Calculated properties

## BaRu2Cd [R-3m]
rMS-RPBEl results
formation energy per atom: 0.4 eV atom⁻¹

## CsIF [I4/mmm]
DFT-PBEsol results
cell volume per atom: 33 Å³/atom

## PdB4 [R-3m]
DFT (r2SCAN) results
electronic DOS in a window of about ±0.2 eV centered on the Fermi energy: 0.113 states/eV per atom
direction-averaged Drude plasma frequency: 5.090 eV
bare in-plane plasma frequency ωp,ab: 4.695 eV
Drude ħω_p (c-axis component): 5.798 eV
direction-averaged ρλ: 16.20 10⁻¹⁶ Ω m²
product of resistivity and electron mean free path in the ab plane: 18.55 10⁻¹⁶ Ω m²

## RbScZnBr6 [P312]
MACE-MPA-0 (machine-learned potential) results
frequency of the lowest Γ-point optical mode (negative values denote imaginary frequencies): 36.87 cm^-1

## MnNiPdO6 [P312]
r²SCAN+rVV10 results
net magnetization: 0.3 μ_B/atom

## HfVAl2 [I4/mmm]
hybrid DFT (HSE06) results
calculated band-gap energy: 0.0 eV

## Hg3Ag [Cmmm]
HISS results
frequency of the lowest Γ-point optical mode (negative values denote imaginary frequencies): 33.36 cm^-1

## Sn9Si [R3m], +3% biaxial strain in the (0001) plane, other dimensions held
DFT-PBEsol results
electronic DOS in a window of about ±0.2 eV centered on the Fermi energy: 0.099 states/eV per atom
E_strained − E_unstrained: 18.66 meV/atom
mean biaxial stress (tension positive): 2.755 GPa

## Hg6SeS5 [P1]
HSE06+D3(BJ) results
calculated band-gap energy: 2.1 eV

## Mn3Si (trimanganese silicide) [Fm-3m], uniaxial strain ∥ [001]: -1.2%
MN15-L results
net magnetization: 2.2 μ_B/atom

## Hf2ZrTiS8 [Pm]
rVV10 results
remark: doubtful: the cell and its end members may not have kept one structure
mixing energy relative to HfZrS4 and HfTiS4 in the P2/m structure: 6.482 meV/atom

## KRb2BiF6 [R3]
SCAN+rVV10 results
cell volume per atom: 21 Å³/atom
experiment: KRb2BiF6 (Fm-3m): volume = 20.56 Å³/atom (diffraction)